* SnPbPo2 (R-3m), (11-20) slab, 9.2 Å film: BEEF-vdW calculated electronic band gap 0.4 eV
* In2Cu2Pd2ZrHf (P-4m2): r2SCAN calculated electronic band gap 0.0 eV
* Ni2IrLa (R3m), (11-20) slab, 6.3 Å film: HISS+SOC calculated electronic band gap 0.0 eV
* In2Zn2O5 (R3m), (11-20) slab, 5.2 Å film: HSE06 calculated electronic band gap 2.3 eV; vs experimental value: In2Zn2O5 (phase not stated): band gap = 2.9 eV (3.6e+20 carriers per cm³)
* ZnBeSeTe (P3m1): TPSSh calculated electronic band gap 2.2 eV
* Cd2HgS3 (Cmc21), (010) surface, 10.8 Å film: HSE06 calculated electronic band gap 2.1 eV
* MoKCs2Cl6 (Fm-3m): PBEsol+DMFT calculated electronic band gap 2.5 eV
* HgAg2GeS2Se2 (Fmm2), (110) slab, 14.4 Å film: HSE06 calculated electronic band gap 1.3 eV
* SnFe5 (P-3m1), (10-10) slab, 3.5 Å film: HSE06 calculated electronic band gap 0.0 eV
* half-Heusler SnCoTa, (110) slab, 4.2 Å film: PBEsol+DMFT calculated electronic band gap 0.0 eV
* Ag5Au6Ge (C2/m), (010) slab, 4.3 Å film: HSE12s calculated electronic band gap 0.0 eV
* Ru2YGeSi, thin film exposing the (100) face, about 8 Å thick, with Fe for the outermost Ru: PBEsol+DMFT calculated electronic band gap 0.0 eV
* Co3FeY2 (P63/mmc): HISS calculated electronic band gap 0.0 eV
* NiTa4P (P4/mcc), (101) slab, 7.6 Å film: PBEsol calculated electronic band gap 0.0 eV
* Pb5Se2Te3 (R-3m), (11-20) slab, 8.9 Å film: HISS calculated electronic band gap 1.6 eV
* GaMo2C (R3m), (11-20) slab, 7.5 Å film: r2SCAN calculated electronic band gap 0.0 eV; vs experimental value: bulk GaMo2C (P63/mmc): band gap = 0 eV (a metal, no gap)